- Ba2ZrTiO6 (C2/m), on the lattice of Sr2ZrTiO6: HSE06 hybrid DFT calculated band gap E_g 4.05 eV; vs experimental value: unstrained Ba2ZrTiO6 (alloy, Pm-3m): band gap 3.3 eV (diffuse reflectance)
- Hf4CN3 (I4/mmm): r2SCAN meta-GGA DOS within ~0.2 eV of E_F 0.245 states/eV per atom
- B4PAsSb2 (I-42m), +3% biaxial strain in the (001) plane: r2SCAN meta-GGA unit-cell parameter a 5.095 Å, c-axis length 9.820 Å, ρ 5.115 g/cc, ⟨d_NN⟩ 2.110 Å, shortest Sb–X distance (X in the first shell) 2.255 Å, largest Sb–ligand distance in the first coordination shell 2.255 Å
- BaInBO3F2 (P6_3/m): r2SCAN-L calculated band gap E_g 4.04 eV